Computed values

formula  symmetry  system  method  remark  result  lab value
PtPd2NiSi4  Pm  -  PBEsol  -  DOS within ~0.2 eV of EF 0.303 states/eV per atom  -
SnGe3Si2N8  Pm  +4.5% shear strain between [001] and [010]  PBE+D3  -  me* 0.29 mₑ  -
marcasite-type iron diphosphide  -  -  PBE  doubtful  me* 1.26 mₑ  -
CdHgSSe  P3m1  -  r2SCAN+D3(BJ)  doubtful: the gap is so narrow that the bands may be inverted  reciprocal of the direction-averaged inverse hole effective mass 0.103 mₑ  -
silicon dioxide  P6_222  +1.5% uniaxial strain along [1-100], other dimensions held  PET-OMat-S (machine-learned potential)  -  ΔE vs. the undeformed cell 1.963 meV per atom; uniaxial stress (tension positive) 2.962 GPa  -
Ta2Mo2S5Se3  Pm  -1% biaxial strain in the (001) plane  PBE  doubtful  DOS within ~0.4 eV of EF 0.464 states/eV per atom  -
CeIr5  P6/mmm  at 15 GPa  PBEsol  -  DOS within ~0.2 eV of EF 1.145 states/eV per atom  -
AlMoN2  P-3m1  -  revPBE  -  DOS within ~0.2 eV of EF 0.298 states/eV per atom; avg. Fermi velocity vF 6.257 10⁵ m/s; G_VRH 196.9 GPa; isotropic Young's modulus in the Voigt–Reuss–Hill (VRH) scheme 477.6 GPa; elastic stiffness constant C11 539.2 GPa; elastic stiffness constant C12 123.6 GPa  -
InS  R3m  -  LDA  -  volume 24.6 Å^3/atom  InS (Pnnm): volume = 23.29 Å³/atom (diffraction)
zinc-blende ZnSe  -  +1% uniaxial strain along [111]  RPBE  -  computed minimum direct energy gap 1.128 eV  ZnSe (F-43m): band gap = 2.7 eV (p-type)
umangite (Cu3Se2)  -  -  r2SCAN  -  lattice parameter along the a axis 6.331 angstrom; c-axis lattice parameter 4.323 angstrom; density 6.681 g/cm3; mean nearest-neighbour (NN) spacing 2.437 angstrom; shortest bond length from Cu to its first coordination sphere 2.416 angstrom; distance from copper to the furthest atom in its first coordination sphere 2.638 angstrom  a = 6.406, c = 4.279 Å (Cu3Se2 type, tP10), density = 6.604 g/cm³ (umangite, X-ray density)
K3AgCr2O8  P-3m1  -  PBE  doubtful  me* 3.12 mₑ  -
α-germanium(IV) nitride  -  -  PBE  -  computed Eg 2.26 eV  -
MnP-type NiSi  Pnma  -1.6% biaxial strain in the (001) plane  PBEsol  -  lattice parameter along the a axis 5.000 angstrom; lattice parameter b 3.322 angstrom; c-axis lattice parameter 5.600 angstrom; density 6.197 g/cm3; mean nearest-neighbour (NN) spacing 2.252 angstrom; shortest bond length from Si to its first coordination sphere 2.252 angstrom  NiSi (orthorhombic Pnma): a = 5.178, b = 3.331 Å (Pnma setting, powder XRD, on the paper's own axes); unstrained NiSi (orthorhombic, Pnma): density = 5.92 g/cm³ (theoretical density)
CdMnTi2O6  R3  +0.75% biaxial strain in the (0001) plane  PBE  -  lattice parameter along the a axis 5.264 angstrom; c-axis lattice parameter 14.52 angstrom; density 5.134 g/cm3; mean nearest-neighbour (NN) spacing 1.951 angstrom; shortest bond length from Mn to its first coordination sphere 2.111 angstrom; distance from manganese to the furthest atom in its first coordination sphere 2.296 angstrom  -
gamma-triphosphorus pentanitride  Imm2  +1.2% biaxial strain in the (001) plane  PBEsol+D3(BJ)  doubtful  reciprocal of the direction-averaged inverse hole effective mass 1.162 mₑ  -